[PBE+D3(BJ)] KYF2I2 (space group R3m), tellurium atom occupying an iodine lattice site (Te_I) (6-fold site), 1 out of 8: lattice constant a = 4.119 Å, lattice constant c = 33.24 Å, mean distance from the doped site to its 6 nearest neighbours = 3.207 Å, change in volume per atom = -0.078 %
[DFT (r2SCAN)] vanadium aluminum carbide MAX phase (space group P6_3/mmc), chlorine atom occupying a carbon lattice site (Cl_C), 12.5% Cl substitution: lattice constant a = 2.925 Å, lattice constant c = 13.14 Å, mean distance from the doped site to its 6 nearest neighbours = 2.171 Å, change in volume per atom = 2.829 %
[DFT (LDA)] boron antimonide (space group F-43m): lattice constant a = 5.183 Å, density = 6.324 g/cm³, mean distance to the nearest neighbour = 2.244 Å, mean distance from Sb to its 4 nearest neighbours = 2.244 Å
[DFT-PBEsol] AgCuAl (space group P3m1): lattice constant a = 2.806 Å, lattice constant c = 6.402 Å, density = 7.549 g/cm³, mean distance to the nearest neighbour = 2.600 Å, shortest distance between two atoms = 2.540 Å
[DFT-PBEsol] Ge2SiC (space group Cm): lattice constant a = 14.76 Å, lattice constant b = 3.136 Å, lattice constant c = 6.080 Å, density = 4.462 g/cm³, mean distance to the nearest neighbour = 2.023 Å, β of the conventional cell = 101.3 °
[DFT-PBE] ordered Ga0.5Al0.5N (space group Cm), arsenic atom occupying a nitrogen lattice site (As_N) (site 4 of 6), 1 out of 18: lattice constant a = 11.84 Å, lattice constant b = 3.224 Å, lattice constant c = 7.632 Å, mean distance from the doped site to its 4 nearest neighbours = 2.272 Å, change in volume per atom = 4.765 %
[DFT-PBEsol] L12 NbCo3 (space group Pm-3m): lattice constant a = 3.590 Å, density = 9.676 g/cm³, mean distance to the nearest neighbour = 2.539 Å, shortest distance between two atoms = 2.539 Å
[DFT-PBEsol] Nb2W (space group Fmmm): lattice constant a = 3.210 Å, lattice constant b = 4.560 Å, lattice constant c = 13.73 Å, density = 12.21 g/cm³, mean distance to the nearest neighbour = 2.759 Å, shortest distance between two atoms = 2.759 Å
[DFT-PBEsol] Zr2N2O, (001)-oriented film, with a thickness of about 8 Å, orientation given in the ordered crystal's own axes: lattice constant a = 3.108 Å, lattice constant b = 8.473 Å, mean distance to the nearest neighbour = 2.036 Å, height between the outermost atoms = 7.694 Å
[PBE+D3(BJ)] In2SeS (space group P63mc): lattice constant a = 3.955 Å, lattice constant c = 16.49 Å, density = 5.064 g/cm³, mean distance to the nearest neighbour = 2.598 Å, mean spacing of the layers = 8.245 Å
[DFT-PBEsol] InAlSb2 (space group R3m): lattice constant a = 4.480 Å, lattice constant c = 21.94 Å
[DFT-PBEsol] reidite (zirconium silicate): lattice constant a = 4.740 Å, lattice constant c = 10.45 Å, density = 5.185 g/cm³, mean distance to the nearest neighbour = 1.745 Å, shortest distance between two atoms = 1.668 Å; vs experimental value: a = 4.738, c = 10.506 Å, density = 5.16 g/cm³ (reidite, scheelite type)
[DFT-PBE] face-centered cubic gold, substitutional gallium (Ga_Au), 6.25% Ga substitution: lattice constant a = 4.151 Å, mean distance from the doped site to its 12 nearest neighbours = 2.912 Å, change in volume per atom = -0.423 %
[DFT-PBE] Ga2AlAs3 (space group Cm), (10-10) biaxial strain ε = -1.6% (a {211} plane of the underlying cubic structure): lattice constant a = 7.122 Å, lattice constant b = 4.006 Å, lattice constant c = 9.808 Å
[DFT-PBEsol] rock salt thallium chloride (space group Fm-3m): lattice constant a = 6.319 Å, density = 6.315 g/cm³, mean distance to the nearest neighbour = 3.159 Å, mean distance from Cl to its 6 nearest neighbours = 3.159 Å; vs experimental value: density = 6.37 g/cm³ (NaCl structure); TlCl (Fm-3m): a = 6.3 Å (film)
[DFT-PBEsol] MgTaNbO6 (space group P-42_1m): lattice constant a = 4.727 Å, lattice constant c = 9.165 Å